Compound; Space group; Case; Theory; Cell volume per atom [Å³/atom]; observed
Ag8 Eu3 Sn3; Pnnm; -; PBE+U; 24; -
face-centered cubic Co; -; non-spin-polarized; DFT (PBE); 10; Co (Fm-3m): volume 11.13 Å³/atom (diffraction)
Hf3 O8 Sn1; I-42m; -; DFT (PBE); 12; -
rock-salt PbTe; Fm-3m; -1.2% uniaxial strain along [001]; DFT-LDA; 32; unstrained PbTe (Fm-3m): volume 33.36 Å³/atom (120 K, diffraction)